Compound	Symmetry	Case	Functional	Remark	Result	experimental value
Ba2Bi3	#71	(001) biaxial strain, ε∥ = +2%, ε⊥ = 0	DFT (r2SCAN)	without LO-TO splitting	highest phonon wavenumber at q = 0 (without LO–TO splitting) 97 1/cm	-
MgLa2Y	P4/mmm	-	DFT-PBEsol	-	unit cell dimension a 5.739 angstrom; cell parameter along the c axis 3.804 angstrom; density 5.183 g/cm3; mean distance to the closest neighbouring atom 3.442 angstrom	-
BeCu2PbSe4	#121	-	DFT-PBEsol	-	bulk elastic modulus 65 GPa	-
Ta3Zr2CN4	#156	keeping the Ta3Nb2CN4 lattice	DFT (r2SCAN)	-	DOS near EF (about ±0.2 eV) 0.467 states/eV per atom	-
GaN	P63/mmc	-	DFT (LDA)	-	cell volume per atom 9.5 A^3/atom	GaN (P63mc): volume 11.52 Å³/atom (diffraction)
Cd3Mg2Se5	#160	sheared by +2.4% between the [1-100] and [11-20] axes	DFT-PBEsol	without LO-TO splitting	highest phonon wavenumber at q = 0 (without LO–TO splitting) 303 1/cm	-
Sc2GaAl2N5	I-4m2	on the lattice of In2GaAl2N5	DFT (r2SCAN)	-	static dielectric constant κ 11.0	-
Na3BrI2	I4/mmm	-	DFT (r2SCAN)	-	unit cell dimension a 4.471 angstrom; cell parameter along the c axis 18.87 angstrom; density 3.547 g/cm3; mean distance to the closest neighbouring atom 3.059 angstrom; mean bond length at the Na site for 6-fold coordination 3.157 angstrom	-
TiSiC2	P63mc	-	PET-OMAD-S+D3(BJ) (machine-learned potential)	-	second-order elastic constant C44 49.72 GPa; νH 0.322; polycrystalline longitudinal sound velocity 8.886 km/s; vt (polycrystal) 4.550 km/s; elastic Debye temperature θD 674.5 K	-
LuIrSi3	#107	-	DFT-PBEsol	-	density 9.122 g/cm3; mean distance to the closest neighbouring atom 2.459 angstrom; unit cell dimension a 4.111 angstrom; cell parameter along the c axis 9.727 angstrom; average of the 17 shortest interatomic distances from the Lu site 3.176 angstrom	-
L12 TiAl3	-	-	hybrid DFT (HSE06)	-	cell volume per atom 15.5 A^3/atom	-
Lu2VAsO8	#119	-	r2SCAN+D3(BJ)-ATM	-	average electron effective mass 2.15 m₀	-
Ag2CuSbTe4	#121	-	rMS-RPBEl	doubtful: it includes the strain energy of another functional's geometry	formation energy per atom -0.03 eV atom⁻¹	-
Pb3Sc4O9	#148	keeping the Ba3Sc4O9 lattice	MACE-MPA-0 (machine-learned potential)	-	softest optical mode frequency at q = 0 (negative if unstable) -125.1 1/cm	-
CaCo2O6	#162	+0.75% [11-20] uniaxial strain	hybrid DFT (HSE06)	doubtful: the cells may be in different spin or electronic states, so their differences needn't come from the stated change	theoretical band gap Eg 0.00 eV	-
Ni5PtRh2	#139	-	MACE-MPA-0 (machine-learned potential)	-	VRH shear modulus G 96.51 GPa; E_Hill 252.6 GPa; ω_max(Γ) of the simulation cell 254.4 1/cm; νH 0.308; polycrystalline longitudinal sound velocity 5.511 km/s; vt (polycrystal) 2.900 km/s	-